DFT results

| Crystal | Space group | System | Theory | Remark | Result | measured |
|---|---|---|---|---|---|---|
| Mn5S4Se | Cm | on the lattice of Cd5S4Se | DFT-PBEsol | - | maximum local spin moment 4.420 μB | - |
| NiMn<sub>2</sub>SnO<sub>6</sub> | R3 | under biaxial strain of +3% in the (0001) plane | HSE03 | - | maximum local spin moment 4.412 μB | - |
| Mo<sub>3</sub>CrN<sub>4</sub> | C2/m | - | HSEsol | - | maximum local spin moment 2.231 μB | - |
| K<sub>3</sub>PdMnO<sub>4</sub> | Cmcm | - | PBE+U | - | maximum local spin moment 3.780 μB | - |
| CsInMn<sub>2</sub>F<sub>10</sub> | Pmma | - | PBE+U | - | maximum local spin moment 3.970 μB | - |
| LiMnPO<sub>4</sub> | R-3 | - | PBE+U | not the ground state | maximum local spin moment 4.531 μB | LiMnPO4 (olivine, Pnma): ordered moment 4.29 μB (for Mn) |
| inverse trirutile Mn<sub>2</sub>TeO<sub>6</sub> | P4<sub>2</sub>/mnm | uniaxial [110] strain of -1% | DFT-PBEsol | - | maximum local spin moment 2.902 μB; elastic strain energy 1.198 meV per atom; longitudinal stress in uniaxial tension (+) or compression (−) -3.310 GPa | - |
| Cs<sub>2</sub>NiAuF<sub>6</sub> | Fm-3m | - | BLYP | - | maximum local spin moment 1.113 μB | - |
| Ir<sub>2</sub>CoAl<sub>3</sub> | C2/m | uniaxial [010] strain of +1.2% | DFT-PBE | - | maximum local spin moment 0.107 μB | - |
| BaMnO<sub>3</sub> | P6<sub>3</sub>mc | AFM, alternating (10-10) planes | DFT-PBE | - | maximum local spin moment 2.808 μB | BaMnO3 (P63/mmc): ordered moment 1.31 μB (for Mn, 1.7 K, neutron powder diffraction) |
| Ba<sub>2</sub>LaIrO<sub>6</sub> | R-3 | under biaxial strain of -2.4% in the (0001) plane | hybrid DFT (HSE06) | - | maximum local spin moment 1.292 μB | - |
| CuAlCr<sub>4</sub>S<sub>8</sub> | F-43m | at 3 GPa | DFT-PBEsol | - | maximum local spin moment 3.258 μB | CuAlCr4S8 (F-43m) at ambient pressure: ordered moment 2.2 μB (for Cr, 2 K, powder neutron diffraction) |